DFT results

In the lab, CoSb3 (Im-3) shows a formation enthalpy of -16 kcal/mol, or -0.173 eV/atom (single crystal, 298 K). Calculations on CoSb3 (Im-3) with BEEF-vdW yield a formation energy from the elements of -0.11 eV/atom.

With HISS, we obtain for KV2O4(IO3)3 (Ima2) (using the r²SCAN-relaxed structure) a calculated direct gap Eg^dir of 3.32 eV.

Measurements on Pd3Si (Pnma) find a = 5.735, b = 7.555, c = 5.26 Å (diffraction, on the paper's own axes). Calculations on Pd3Si (Pnma) with vdW-DF2 yield a unit-cell edge length a of 6.040 Å, a lattice parameter b of 7.829 Å and a lattice parameter c of 5.533 Å.

In the lab, KMnF3 (Pm-3m) shows a bulk modulus of 64 GPa (cubic perovskite, 298 K, Murnaghan equation of state fit, X-ray diffraction under pressure). Calculations on cubic potassium manganese trifluoride with vdW-DF2 yield a bulk modulus B0 of 61 GPa.